First-principles data

formula; space group; case; functional; remark; result; experiment
TaNiAl2; I4/mmm; -; DFT (r2SCAN); -; "N(E) within ~0.2 eV of E_F 0.781 states/eV per atom; Fermi-surface average of v_F 2.792 10⁵ m/s"; -
HfTiCN; R3m; -; revPBE; -; N(E) within ~0.2 eV of E_F 0.283 states/eV per atom; -
SnSeTe; -; free-standing 2D crystal; PW91; -; N(E) within ~0.2 eV of E_F 0.390 states/eV per atom; -
Sr2CuWO6; Fm-3m; -; DFT-PBEsol; -; "N(E) within ~0.2 eV of E_F 0.194 states/eV per atom; degree of spin polarisation around E_F -90.43 %; maximum site-projected spin moment 0.633 μB"; Sr2CuWO6 (I4/m): ordered moment = 0.57 μB (for Cu, 3 K, high-flux neutron powder diffraction)
BaCd4La; F-43m; -; DFT (r2SCAN); -; N(E) within ~0.2 eV of E_F 0.619 states/eV per atom; -
TiSnTaS6; -; sheet, +3.6% biaxial strain in its plane; DFT-PBEsol; -; "N(E) within ~0.2 eV of E_F 0.204 states/eV per atom; strain energy 22.89 meV atom⁻¹; average in-plane stress (tensile positive) 2.701 N/m"; -
beta-LiAl; Fd-3m; +1.5% biaxial strain in the (001) plane, other dimensions held; DFT-PBEsol; -; "N(E) within ~0.2 eV of E_F 0.186 states/eV per atom; Fermi-surface average of v_F 5.488 10⁵ m/s; strain energy 2.030 meV atom⁻¹; ⟨σ_∥⟩ (tension positive) 1.540 GPa"; -
CoIr2Si6; P-3m1; -; PBE+SOC; -; N(E) within ~0.2 eV of E_F 0.331 states/eV per atom; -
BAlSb2; R3m; +1% biaxial strain in the (0001) plane; DFT (r2SCAN); doubtful: the average over energy may be far from the value at the Fermi level itself, and can even change the other way; N(E) within ~0.2 eV of E_F 0.017 states/eV per atom; -
FeNi3Si2; P-3m1; -; DFT-PBE; -; "N(E) within ~0.2 eV of E_F 0.575 states/eV per atom; degree of spin polarisation around E_F -4.55 %; maximum site-projected spin moment 1.034 μB"; -
PtSTe; P3m1; -; r²SCAN+D3(BJ); -; "N(E) within ~0.2 eV of E_F 0.221 states/eV per atom; Fermi-surface average of v_F 4.556 10⁵ m/s"; -
osbornite (TiN); -; -; rSCAN; -; "N(E) within ~0.2 eV of E_F 0.408 states/eV per atom; Fermi-surface average of v_F 7.278 10⁵ m/s"; -
AuSn2; Fm-3m; -; PW91+SOC; -; N(E) within ~0.2 eV of E_F 0.514 states/eV per atom; -
ZrTi3N4; Cmmm; +0.8% biaxial strain in the (001) plane; DFT-PBE; -; "N(E) within ~0.2 eV of E_F 0.436 states/eV per atom; strain energy 2.148 meV atom⁻¹; ⟨σ_∥⟩ (tension positive) 4.215 GPa"; -
SrCa6Pb; P4/mmm; -; DFT (LDA); doubtful: the k-mesh, or the interpolation on it, may be too coarse; N(E) within ~0.2 eV of E_F 0.837 states/eV per atom; -
GeSi3C3Sn; P3m1; +1.6% uniaxial strain along [11-20], other dimensions held; PBE+D3(BJ); -; "N(E) within ~0.2 eV of E_F 0.113 states/eV per atom; strain energy 2.625 meV atom⁻¹; uniaxial stress σ (positive in tension) 3.796 GPa"; -